Calculated properties

With LDA, we obtain for CaMg5ZnCu in C2/c, monoclinic (remark: doubtful: it includes the strain energy of another functional's geometry) a ΔHf of -0.07 eV/atom.
With PET-OMat-S (machine-learned potential), we obtain for La2Ru3CoPb4 in P-4m2, tetragonal a lowest zone-center optical phonon frequency (negative if imaginary) of 14.68 cm⁻¹.
With SevenNet-l3i5 (machine-learned potential), we obtain for Cr5Cu in P4/mmm, tetragonal an average volume per atom of 11.8 Å3/atom.
Calculations on Zr4CoRh5Sn4 in Pm with PBEsol (remark: doubtful: the average over energy may be far from the value at the Fermi level itself, and can even change the other way) yield an electronic density of states near the Fermi level (within about 0.4 eV) of 0.621 states/eV per atom.
With r2SCAN+D3(BJ), we obtain for C3H5N3O8 in Cmc21, orthorhombic (at 8 GPa) an average volume per atom of 7.9 Å3/atom. Measurements on C3H5N3O8 (Cmc21) at ambient pressure find a volume of 10.48 Å³/atom (293 K, diffraction).
With PET-OMat-S (machine-learned potential), we obtain for Hg3TeSe2 in Cmc21, orthorhombic a ΔHf of -0.18 eV/atom.
Calculations on Hf2MnSe4 in C2/m, monoclinic with r2SCAN yield a ΔHf of -1.31 eV/atom.
With PBEsol, we obtain for Pb3SnCd2Te6 in P3m1 an electronic density of states near the Fermi level (within about 0.4 eV) of 0.145 states/eV per atom.
Calculations on W3Co2Al3 in P-62m, hexagonal (+2.4% biaxial strain in the (11-20) plane) with LDA yield an electronic density of states near the Fermi level (within about 0.2 eV) of 0.691 states/eV per atom, an E(ε) − E(0) of 15.34 meV/atom and a mean in-plane normal stress in the tension-positive convention of 7.484 GPa.
Calculations on K2SrCd2Te4 in C2/m, monoclinic (-1.6% biaxial strain in the (010) plane) with PET-OMat-S (machine-learned potential) yield an E(ε) − E(0) of 2.086 meV/atom and a mean in-plane normal stress in the tension-positive convention of -0.563 GPa.
Calculations on ScVIr6 in P4/mmm, tetragonal with TPSS yield an electronic density of states near the Fermi level (within about 0.2 eV) of 0.760 states/eV per atom.
Calculations on PbSiTeO6 in P-6c2 with MACE-MPA-0 (machine-learned potential) yield a lowest zone-center optical phonon frequency (negative if imaginary) of 55.30 cm⁻¹.
With LDA, we obtain for In4NP2As in Pmm2, orthorhombic an average volume per atom of 22.9 Å3/atom.
With SOGGA11, we obtain for Al7As3Sb4 in R3, rhombohedral (remark: doubtful: it includes the strain energy of another functional's geometry) a ΔHf of -0.36 eV/atom.
With PET-MAD-S 1.6 (machine-learned potential), we obtain for Li2CdSiS3Te in Cm, monoclinic (remark: without LO-TO splitting) a highest optical phonon frequency at Γ of 506 cm⁻¹.
With HSE06, we obtain for CdAl2O4 in Imma (+1.5% biaxial strain in the (001) plane) an a-axis length of 5.882 angstrom, a cell length b of 6.126 angstrom, a cell parameter along the c axis of 8.310 angstrom, a mass density of 5.110 g/cm³, an average nearest-neighbor distance of 1.886 angstrom and a distance from aluminum to the closest atom in its first coordination shell of 1.792 angstrom.